UPtAl (P-62m): theory against experiment

Lattice constant c. Calculations give 4.143 Å with PBEsol. In the lab it is 4.127 Å and 4.124 Å (295 K).

Net moment. Calculations give 0.641 μB/atom with LDA, 0 μB/atom with r2SCAN, 0.665 μB/atom with PBEsol, 0.548 μB/atom with PBEsol+SOC and 0.781 μB/atom with HSE06. In the lab it is 0.46 μB (saturation moment per atom, magnetisation along the easy c axis).

Lattice constant a. Calculations give 6.865 Å with PBEsol. Experiment gives 7.012 Å and 7.017 Å (295 K).